Simulation summary

compound; symmetry; functional; result; experiment
BaIrO3; Pm-3m; vdW-DF-cx; a-axis length 4.013 angstrom; a = 4.101 Å (diffraction)
orthorhombic PdS2; Pbca; r2SCAN+rVV10; "a-axis length 5.479 angstrom; unit cell dimension b 5.562 angstrom; c 7.512 angstrom"; a = 5.46, b = 5.541, c = 7.531 Å (diffraction, on the paper's own axes)
Rh2O3; R-3c; HSEsol; "a-axis length 5.063 angstrom; c 13.716 angstrom"; a = 5.108, c = 13.81 Å (powder)
Cs2Hg6S7; P42nm; BEEF-vdW; "a-axis length 14.496 angstrom; c 4.301 angstrom"; a = 14.063, c = 4.189 Å (215 K, diffraction)
Ag2BaS4Sn; I222; r2SCAN; "a-axis length 6.860 angstrom; unit cell dimension b 7.244 angstrom; c 8.232 angstrom"; a = 6.885, b = 7.122, c = 8.136 Å (single crystal, single-crystal X-ray diffraction, on the paper's own axes)
CaSnO3; Pnma; rVV10; "a-axis length 5.769 angstrom; unit cell dimension b 8.005 angstrom; c 5.582 angstrom"; a = 3.93 Å (E2_1 (perovskite type), on the paper's own axes)
ottemannite S3Sn2; -; PBE+D3; "a-axis length 8.788 angstrom; unit cell dimension b 3.785 angstrom; c 13.818 angstrom"; a = 8.878, b = 3.751, c = 14.02 Å (diffraction, on the paper's own axes)
Ba3O8V2; R-3m; vdW-DF-cx; "a-axis length 5.740 angstrom; c 21.262 angstrom"; a = 5.791, c = 21.321 Å (diffraction)